Computed values

ordered Si0.5Ge0.5 in P-6m2, sheared by +1.2% between the [0001] and [11-20] axes by Tersoff (force field) (remark: without LO-TO splitting) => highest zone-center phonon frequency 503 cm⁻¹ [expt.: Si0.5Ge0.5 (diamond-type random alloy, Fd-3m): highest zone-centre phonon = 490 cm⁻¹ (film, 300 K, Raman scattering)]
FeSi in Pm-3m, +1% biaxial strain in the (111) plane by PBEsol (remark: without LO-TO splitting) => highest zone-center phonon frequency 348 cm⁻¹ [expt.: unstrained FeSi (cubic B20, P213): highest zone-centre phonon = 454 cm⁻¹ (single crystal, 4 K, far-infrared reflectivity)]